Simulation summary

mBJ predicts that Hf1 Li2 S6 W1 (R3, no. 146) has a harmonic mean of the directional hole effective masses of 1.182 m_0.

r2SCAN predicts that cubic perovskite cesium magnesium fluoride (uniaxial strain ∥ [111]: -1.5%) has an electron effective mass of 0.44 m_0.

r2SCAN gives N2 V1 Zr1 (P4/mmm, no. 123) a density of states within about 0.2 eV of the Fermi energy of 0.407 states/eV per atom, an average Fermi velocity of 4.075 10⁵ m/s, a spin polarisation of the electronic states near the Fermi level of 52.16 % and a maximum atom-resolved spin moment of 1.683 μ_B.

PET-OMat-S (machine-learned potential) predicts that Cr4 Mg1 S6 (R3̄, no. 148) (remark: without LO-TO splitting) has a highest phonon wavenumber at q = 0 (without LO–TO splitting) of 358 cm^-1.

PBEsol gives Au2 K1 Na1 O2 Rb4 (P4/mmm, no. 123) a unit-cell edge length a of 5.551 Å, a unit-cell parameter c of 9.602 Å, a mass density of 4.658 g cm⁻³, a nearest-neighbor distance averaged over all atoms of 2.769 Å, a shortest K–neighbor distance in the first coordination shell of 2.579 Å and a longest K bond length in the first coordination shell of 2.579 Å.

r2SCAN gives Ba2 O6 Ti1 Zr1 (P4/mmm, no. 123) (starting from the P4mm structure) (remark: doubtful: it includes the strain energy of another functional's geometry) a ΔHf of -3.50 eV per atom.

CHGNet 0.3.0 (machine-learned potential) predicts that Cd1 Cu1 O6 Zn4 (R3, no. 146) has an elastic modulus C44 of 19.22 GPa, a Voigt-Reuss-Hill Poisson ratio ν_VRH of 0.394, a longitudinal sound velocity vl (polycrystalline) of 4.931 km s⁻¹, a transverse wave speed cT in a polycrystalline solid of 2.059 km s⁻¹ and a θD^el of 294.6 K.

WC gives Ge3 Pt4 Si1 (Pm, no. 6) (biaxial ε∥ = +3%, (100) plane) a calculated bandgap of 0.00 eV.

PBE gives zinc-blende gallium nitride (F4̄3m, no. 216) a static dielectric constant ε0 of 11.0. In the lab, it shows a static permittivity of 9.3 (zincblende).

rVV10 gives FeCoNi2B2 (Fmm2) a ΔHf of -0.19 eV per atom.

SCAN predicts that Hf1 O9 Si3 Sr1 (P6̄c2, no. 188) (remark: doubtful: it includes the strain energy of another functional's geometry) has a ΔHf of -3.37 eV per atom.

PBE+U predicts that CaAgMnF6 (C2/c) has a net magnetic moment μ of 0.44 μB per atom.

LDA gives Co6 Mo1 Ti1 (P6̄m2, no. 187) (biaxial ε∥ = +2.4%, (0001) plane) a calculated bandgap of 0.00 eV.

SevenNet-0 (machine-learned potential) predicts that half-Heusler NiMnSb (F4̄3m, no. 216) (pressurized to 15 GPa) has an atomic volume of 15.1 Å³ per atom. Experimentally, NiMnSb (F-43m) at ambient pressure has a volume of 17.23 Å³/atom (diffraction).

r²SCAN+rVV10 gives a sheet of SnSe (on the lattice of GeSe) an E_vac − E_CBM of 3.16 eV.

PBE+D3 predicts that Cd1 Cu2 O6 Sn3 (P4mm, no. 99) (remark: doubtful) has a maximum atom-resolved spin moment of 0.248 μ_B.

r2SCAN gives Ba2SrSeO6 (R-3) (on the lattice of Ba2SrTeO6) a calculated bandgap of 2.71 eV.

r2SCAN predicts that MgFeO2 (C2/m) (remark: not the ground state) has a maximum atom-resolved spin moment of 3.617 μ_B.

rev-vdW-DF2 gives fluorite-type cobalt disilicide (biaxial ε∥ = +1.6%, (001) plane) an atomic volume of 13.0 Å³ per atom. In experiments on unstrained CoSi2 (Fm-3m), the volume is 12.87 Å³/atom (diffraction).

PBEsol predicts that Pt1 S4 Ta1 (P2/m, no. 10) has a density of states within about 0.2 eV of the Fermi energy of 0.551 states/eV per atom.

PBEsol predicts that Al1 Mo4 Se8 (F4̄3m, no. 216) has a mass density of 6.679 g cm⁻³, a nearest-neighbor distance averaged over all atoms of 2.434 Å, a unit-cell edge length a of 10.12 Å and a mean Al-site bond distance (CN = 4) of 2.400 Å.

LDA (VWN) gives Cl1 P1 Sc2 (Fmmm, no. 69) (pressurized to 6 GPa) a calculated bandgap of 0.00 eV.

PET-OMAD-S (machine-learned potential) gives Ge2 Se2 Sn1 Te1 (Imm2, no. 44) (applied [001]–[100] shear of +3%) an E_strain of 3.453 meV atom⁻¹ and a stress in shear of 1.461 GPa.

PBEsol gives Pb2P2S7 (C2) (-0.5% uniaxial strain along [001]) a harmonic mean of the directional hole effective masses of 1.062 m_0, an E_strain of 0.029 meV atom⁻¹ and a stress along the uniaxial loading direction (positive for tension) of -0.097 GPa.

PBE predicts that C2 Si5 Sn1 (Cm, no. 8) (biaxial ε∥ = -3%, (001) plane) has a density of states within about 0.2 eV of the Fermi energy of 0.111 states/eV per atom, an E_strain of 21.19 meV atom⁻¹ and a ⟨σ∥⟩ (tension positive) of -6.834 GPa.

PBE gives CuPt-ordered GaAlAs₂ (uniaxial strain ∥ [0001]: +1.2%) a calculated bandgap of 0.62 eV.

LDA gives Ba3 O9 Ta1 Ti2 (P4/mmm, no. 123) (remark: doubtful: it includes the strain energy of another functional's geometry) a ΔHf of -3.59 eV per atom.

SCAN gives Bi1 Ru1 Y1 (F4̄3m, no. 216) a B0 of 100 GPa.

PBEsol predicts that DyYN2 (P4/mmm) has a density of states within about 0.2 eV of the Fermi energy of 1.350 states/eV per atom, an average Fermi velocity of 0.723 10⁵ m/s, a spin polarisation of the electronic states near the Fermi level of -96.53 % and a maximum atom-resolved spin moment of 4.863 μ_B.

r²SCAN+rVV10 gives an isolated sheet of Bi1 Mn1 Sb1 Te4 (biaxial strain ε∥ = +2.4%) an E_vac − E_CBM of 4.34 eV.

TPSS predicts that cubic lanthanum ferrite (Pm3̄m, no. 221) (pressurized to 2 GPa) has a density of states within about 0.2 eV of the Fermi energy of 0.493 states/eV per atom, a spin polarisation of the electronic states near the Fermi level of -60.61 % and a maximum atom-resolved spin moment of 2.554 μ_B. When LaFeO3 (orthorhombic perovskite, Pnma) at ambient pressure is measured, the ordered moment is 4.6 μB (for Fe).

LDA gives O2 Sn1 Zn1 (P4mm, no. 99) an electron effective mass of 0.48 m_0.